First-principles data

Q: What does PBEsol+D3 give for Al1 Au1 S2 (P63/mmc)?
A: The c13 is 54.93 GPa, the c33 is 373.4 GPa, the c44 is 0.59 GPa, the Poisson's ratio (Hill) is 0.395, the longitudinal sound speed in the polycrystalline material is 4.298 km/s and the shear sound speed (polycrystalline) is 1.788 km/s.

Q: What does rev-vdW-DF2 give for C2 Hf1 Ta1 (P4/mmm)?
A: The c13 is 119.2 GPa, the c33 is 655.2 GPa, the c44 is 196.9 GPa, the Poisson's ratio (Hill) is 0.201, the longitudinal sound speed in the polycrystalline material is 6.544 km/s and the shear sound speed (polycrystalline) is 4.002 km/s.

Q: What does LDA give for Ag2AlGaS4 (I-4)?
A: The c13 is 68.96 GPa, the c33 is 94.01 GPa, the c44 is 27.17 GPa, the Poisson's ratio (Hill) is 0.370, the longitudinal sound speed in the polycrystalline material is 4.937 km/s and the shear sound speed (polycrystalline) is 2.241 km/s.

Q: What does PBE+D3(BJ) give for Al2TeSe (R3m)?
A: The c13 is 10.77 GPa, the c33 is 33.57 GPa and the c44 is 9.16 GPa.

When NbN (hexagonal epsilon-NbN, P63/mmc) is measured, the Poisson's ratio is 0.272 (ceramic, 300 K, ultrasonic interferometry), the longitudinal speed of sound is 8.77 km/s (ceramic, 300 K, ultrasonic interferometry) and the transverse speed of sound is 4.91 km/s (ceramic, 300 K, ultrasonic interferometry).
Q: What does r2SCAN give for δ′-niobium mononitride (started as P63/mmc)?
A: The c13 is 164.2 GPa, the c33 is 665.6 GPa, the c44 is 210.9 GPa, the Poisson's ratio (Hill) is 0.237, the longitudinal sound speed in the polycrystalline material is 8.613 km/s and the shear sound speed (polycrystalline) is 5.054 km/s.

Q: What does PBEsol give for SrCa2F6 (P-3m1)?
A: The c13 is 59.62 GPa, the c33 is 126.0 GPa, the c44 is 45.34 GPa, the Poisson's ratio (Hill) is 0.299, the longitudinal sound speed in the polycrystalline material is 5.973 km/s and the shear sound speed (polycrystalline) is 3.200 km/s.

Task: estimate the PBEsol result for Be3 Hg1 S2 Se2 (P3m1).
Answer: c13 41.90 GPa, c33 182.9 GPa, c44 35.05 GPa, Poisson's ratio (Hill) 0.273, longitudinal sound speed in the polycrystalline material 4.971 km/s and shear sound speed (polycrystalline) 2.777 km/s

Q: What does PBE+D3(BJ) give for WMoS2Se2 (P-6m2)?
A: The c13 is 11.89 GPa, the c33 is 66.18 GPa, the c44 is 21.93 GPa and the Poisson's ratio (Hill) is 0.200.

Q: What does optB88-vdW give for Hg1 S3 Se1 Zn3 (P3m1)?
A: The c13 is 40.06 GPa, the c33 is 118.7 GPa, the c44 is 19.39 GPa, the Poisson's ratio (Hill) is 0.333, the longitudinal sound speed in the polycrystalline material is 4.178 km/s and the shear sound speed (polycrystalline) is 2.091 km/s.

Q: What does LDA give for Ga2Al2AsSb3 (R3m)?
A: The c13 is 29.72 GPa, the c33 is 120.7 GPa, the c44 is 31.06 GPa, the Poisson's ratio (Hill) is 0.253, the empirically predicted hardness H_V is 5.353 GPa and the longitudinal sound speed in the polycrystalline material is 4.651 km/s.

Task: estimate the optB88-vdW result for B1 In1 P1 Sb1 (R3m) (at 3 GPa).
Answer: c13 41.27 GPa, c33 187.5 GPa, c44 34.00 GPa, Poisson's ratio (Hill) 0.268, longitudinal sound speed in the polycrystalline material 5.157 km/s and shear sound speed (polycrystalline) 2.901 km/s

Q: What does PBEsol give for Ge3 S1 Se1 Te1 (P3m1)?
A: The c13 is 30.01 GPa, the c33 is 56.76 GPa, the c44 is 34.79 GPa, the Poisson's ratio (Hill) is 0.248, the longitudinal sound speed in the polycrystalline material is 3.946 km/s and the shear sound speed (polycrystalline) is 2.283 km/s.

Q: What does PBE give for I1 Mg1 S2 Sc1 (I-4m2)?
A: The c13 is 41.69 GPa, the c33 is 79.67 GPa and the c44 is 14.64 GPa.

Q: What does PBEsol give for Al3 As2 P1 (P3m1)?
A: The c13 is 40.78 GPa, the c33 is 149.0 GPa, the c44 is 36.45 GPa, the Poisson's ratio (Hill) is 0.272, the empirically predicted hardness H_V is 6.254 GPa and the longitudinal sound speed in the polycrystalline material is 6.343 km/s.

Task: estimate the rev-vdW-DF2 result for TaCdSe2 (P-6m2).
Answer: c13 13.27 GPa, c33 70.60 GPa, c44 5.25 GPa and Poisson's ratio (Hill) 0.309

Task: estimate the LDA result for Cl6 Cs2 Pb1 Sn1 (P4/mmm).
Answer: c13 9.33 GPa, c33 70.39 GPa, c44 5.09 GPa, Poisson's ratio (Hill) 0.329, longitudinal sound speed in the polycrystalline material 3.320 km/s and shear sound speed (polycrystalline) 1.675 km/s

Q: What does r2SCAN give for Ge1 Si4 Sn1 (P3m1)?
A: The c13 is 34.27 GPa, the c33 is 175.0 GPa, the c44 is 49.91 GPa, the Poisson's ratio (Hill) is 0.215, the empirically predicted hardness H_V is 8.395 GPa and the longitudinal sound speed in the polycrystalline material is 6.442 km/s.

Task: estimate the PBEsol result for Cd1 Hg1 Mg1 Te3 (P3m1).
Answer: c13 26.88 GPa, c33 62.83 GPa, c44 11.16 GPa, Poisson's ratio (Hill) 0.351, longitudinal sound speed in the polycrystalline material 3.130 km/s and shear sound speed (polycrystalline) 1.499 km/s

Q: What does LDA give for C1 Ga2 S1 (P3m1)?
A: The c13 is 33.91 GPa, the c33 is 179.8 GPa, the c44 is 38.20 GPa, the Poisson's ratio (Hill) is 0.248, the longitudinal sound speed in the polycrystalline material is 6.063 km/s and the shear sound speed (polycrystalline) is 3.511 km/s.

Q: What does LDA give for Au3 Pd1 (P-6m2)?
A: The c13 is 140.5 GPa, the c33 is 279.9 GPa, the c44 is 24.45 GPa, the Poisson's ratio (Hill) is 0.412, the longitudinal sound speed in the polycrystalline material is 3.700 km/s and the shear sound speed (polycrystalline) is 1.433 km/s.

Task: estimate the PBEsol result for Mo1 Ta1 W2 (P4/mmm).
Answer: c13 184.3 GPa, c33 486.8 GPa, c44 115.0 GPa, intraband plasma frequency ω_p (isotropic average) 6.981 eV, Drude plasma frequency for light polarized in the basal plane 6.937 eV and free-carrier plasma energy in the c direction 7.067 eV

When Ti (P63/mmc) is measured, the C13 is 66 GPa (single crystal), the C33 is 180.7 GPa (single crystal, 300 K), the C44 is 46.7 GPa (hcp, single crystal, 298 K), the Poisson's ratio is 0.34 (>99% pure), the longitudinal speed of sound is 6.07 km/s (polycrystal, 295 K) and the transverse speed of sound is 3.125 km/s (polycrystal, 295 K).
Task: estimate the r2SCAN result for hcp titanium.
Answer: c13 78.19 GPa, c33 201.3 GPa, c44 52.53 GPa, Poisson's ratio (Hill) 0.295, longitudinal sound speed in the polycrystalline material 6.520 km/s and shear sound speed (polycrystalline) 3.516 km/s

Q: What does PBEsol give for Al1 N2 Ti1 (P4/mmm)?
A: The c13 is 155.6 GPa, the c33 is 467.3 GPa and the c44 is 194.0 GPa.

Task: estimate the GFN1-xTB (tight binding) result for C5 Si4 Sn1 (P3m1).
Answer: c13 80.90 GPa, c33 423.3 GPa and c44 92.04 GPa